* Co2NiCu2Al5 [P4mm, No. 99]: DFT-PBEsol unit cell dimension a 2.855 Å, c-axis length 14.73 Å
* SnSiGe2 [P3m1, No. 156], Al_Si defect (site 2 of 3), 1-in-9 replacement: DFT-PBEsol unit cell dimension a 4.099 Å, c-axis length 20.46 Å, mean distance between the dopant and its 4 nearest neighbours 2.516 Å, atomic volume change ΔΩ/Ω0 0.196 %
* SrZrO2 [R3m, No. 160]: DFT-r2SCAN electron effective mass 1.02 m₀
* Ga4YInAl4N10 [Pm, No. 6]: DFT-PBEsol (remark: doubtful) directionally averaged hole effective mass (harmonic mean) 0.807 m₀
* CuPt-ordered InAlP2(11-20) surface, 6.1 Å thick: HSE06@PBE computed energy band gap 1.30 eV; vs experiment: Al0.5In0.5P (alloy, F-43m): smallest direct gap = 2.69 eV (film, 5 K)
* TaWS2Se2 [P3m1, No. 156], neutral W_Ta defect, 24-atom host supercell: PBE+D3(BJ) N(E) within ~0.4 eV of EF 0.292 states/eV per atom
* vanadium(IV) sulfide [P4_2/mnm, No. 136]: DFT-PBE computed energy band gap 0.00 eV
* GaAlN2(11-20) surface [P3m1, No. 156], 9.4 Å thick: DFT-PBEsol surface energy per unit area 2.15 J/m2
* Y2Sc3N5 [I4/mmm, No. 139]: DFT-r2SCAN computed Eg (direct) 0.489 eV
* Al2GaP3 [P3m1, No. 156], Pb_Al defect (site 2 of 2), 1-in-8 replacement: DFT-PBE (remark: doubtful: the moment doesn't fit the electron count, so bands are partly filled on this k-mesh) total spin magnetic moment of the cell 0.554 Bohr magnetons, maximum local spin moment 0.074 Bohr magnetons
* 2H delafossite copper(I) aluminate: DFT-PBE computed energy band gap 1.77 eV
* PtNiAlAs(100) surface [Pmn2_1, No. 31], 5.6 Å thick: DFT-PBE vacuum work function 4.83 eV
* Pt2GeSi(010) surface [P2_1/m, No. 11], 3.6 Å thick: DFT-PBEsol average nearest-neighbor distance 2.421 Å, vertical distance between the film's topmost and bottommost nuclei 3.008 Å, minimum atomic pair distance r_min 2.384 Å
* Sr2HfTiO6 [I4/m, No. 87], neutral Ti_Sr defect, pure-element reservoirs, 30-atom supercell: AM05 (remark: doubtful: it includes the strain energy of another functional's geometry) E_form 3.60 eV
* Ga2AsSb(11-20) surface [R3m, No. 160], 10.4 Å thick: DFT-PBE (remark: doubtful: it includes the strain energy of another functional's geometry) surface energy per unit area 0.42 J/m2
* BaSnS2, film, in (010) orientation,, approx. thickness 12 Å, Pb instead of the outermost Ba: TPSS ionization energy 4.89 eV
* In3Ga2As5 [Cm, No. 8]: PET-OMAD-S (machine-learned potential) minimum optical phonon frequency ω_min at the Γ point (imaginary modes negative) 46.41 cm-1
* orthorhombic germanium monoselenide, 2D form, 2-layer: DFT (LDA) electron affinity χ 3.94 eV; vs experiment: GeSe (Pnma): electron affinity = 4.27 eV (ionisation energy less the band gap)
* InGaSeTe, neutral V_In defect in a sheet, pure-element reservoirs, 36-atom supercell: DFT-PBE E_form 2.35 eV
* Al4P2AsSb(11-20) surface [R3m, No. 160], 6.1 Å thick: DFT-PBE electron affinity χ 5.03 eV
* Sc2Ge2S5 [P-3m1], sheet, 1 layer: DFT (LDA) electron affinity χ 5.20 eV
* Ca2Pd3Ge [R-3m, No. 166], neutral Ca_Ge defect, 24-atom host supercell: optB86b-vdW N(E) within ~0.4 eV of EF 0.451 states/eV per atom
* VCo2Sn [Fm-3m, No. 225], Pb_Sn defect, 1-in-8 replacement: DFT-r2SCAN (remark: doubtful: it includes the strain energy of another functional's geometry) energy of substitution 1.42 eV
* Ba3HfTi2O9 [Cmm2, No. 35], F_O defect (next to 2 Hf), 1-in-18 replacement: r²SCAN+D3(BJ)-ATM (remark: doubtful: it includes the strain energy of another functional's geometry) energy of substitution 0.45 eV